At the HSE12s level, Fe3Sn (#194) shows a density of electronic states g(E) within roughly 0.4 eV on either side of the Fermi level of 0.311 states/eV per atom, a DOS spin polarization near EF of -38.18 % and a highest spin moment of any atom of 3.308 μB. In the lab, it shows an ordered moment of 2.27 μB (single crystal, for Fe, 2 K, SQUID saturation magnetisation per Fe).
According to r2SCAN+rVV10, palladium substituting for platinum (site 2 of 3) in ZrTi4Pt3Si8 (#6) (1 out of 6) has a density of electronic states g(E) within roughly 0.4 eV on either side of the Fermi level of 0.485 states/eV per atom.
At the HISS level, a neutral ruthenium-on-aluminum antisite defect (8-fold site) in Ru2CoAl3 (#129) (calculated in a cell of 24 atoms) shows a density of electronic states g(E) within roughly 0.4 eV on either side of the Fermi level of 0.338 states/eV per atom, a DOS spin polarization near EF of -10.43 % and a highest spin moment of any atom of 1.580 μB.
According to DFT-LDA, a neutral copper-on-magnesium antisite defect in Mg2Pt5Cu (#139) (calculated in a cell of 32 atoms) has a density of electronic states g(E) within roughly 0.4 eV on either side of the Fermi level of 0.630 states/eV per atom.
According to mBEEF, a neutral palladium-on-scandium antisite defect in ScPd2In2 (#164) (calculated in a cell of 30 atoms) has a density of electronic states g(E) within roughly 0.4 eV on either side of the Fermi level of 0.378 states/eV per atom.
At the r2SCAN-L level, a neutral tungsten-on-nickel antisite defect (site 3 of 3) in WNi7 (#187) (calculated in a cell of 24 atoms) (remark: doubtful: the average over energy may be far from the value at the Fermi level itself, and can even change the other way) shows a density of electronic states g(E) within roughly 0.4 eV on either side of the Fermi level of 1.164 states/eV per atom.
At the GGA-PBEsol level, Sc2V2GeSi (#99) shows a density of electronic states g(E) within roughly 0.4 eV on either side of the Fermi level of 0.829 states/eV per atom, a DOS spin polarization near EF of 0.30 % and a highest spin moment of any atom of 0.157 μB.
At the rev-vdW-DF2 level, tin substituting for niobium in a sheet of PdNb2Te6 (1 out of 6) shows a density of electronic states g(E) within roughly 0.4 eV on either side of the Fermi level of 0.403 states/eV per atom.
According to revTPSS, Au substituting for Al in hcp Al (P63/mmc) (1 in 36) (remark: doubtful) has a density of electronic states g(E) within roughly 0.4 eV on either side of the Fermi level of 0.378 states/eV per atom.
According to r2SCAN meta-GGA, iron substituting for manganese in HfMnPd6 (#194) (1 out of 4) has a density of electronic states g(E) within roughly 0.4 eV on either side of the Fermi level of 0.616 states/eV per atom, a DOS spin polarization near EF of 2.65 %, a total spin moment per cell of 16.22 μB and a highest spin moment of any atom of 4.294 μB.
According to r2SCAN+rVV10, silver substituting for magnesium in SrMg2PtGe (#107) (1 out of 10) has a density of electronic states g(E) within roughly 0.4 eV on either side of the Fermi level of 0.433 states/eV per atom.
At the r2SCAN+rVV10 level, Bi substituting for Ga in L12 Fe3Ga (Pm-3m) (1 in 8) shows a density of electronic states g(E) within roughly 0.4 eV on either side of the Fermi level of 0.446 states/eV per atom, a DOS spin polarization near EF of -30.92 %, a total spin moment per cell of 59.4 μB and a highest spin moment of any atom of 2.640 μB.
At the GGA-PBEsol level, Zr substituting for Nb (next to 4 Nb and 8 Pt) in Nb4RhPt3 (P4/mmm) (1 in 16) shows a density of electronic states g(E) within roughly 0.4 eV on either side of the Fermi level of 0.692 states/eV per atom.
According to GGA-PBEsol, zirconium substituting for calcium in CaMgY2Au4 (#166) (1 out of 4) has a density of electronic states g(E) within roughly 0.4 eV on either side of the Fermi level of 0.560 states/eV per atom.
According to GGA-PBEsol, a neutral boron monovacancy (site 2 of 2) in ScV3B8 (#191) (calculated in a cell of 48 atoms) has a density of electronic states g(E) within roughly 0.4 eV on either side of the Fermi level of 0.289 states/eV per atom.
At the DFT-LDA level, Mg2Rh (#63) shows a density of electronic states g(E) within roughly 0.4 eV on either side of the Fermi level of 0.301 states/eV per atom.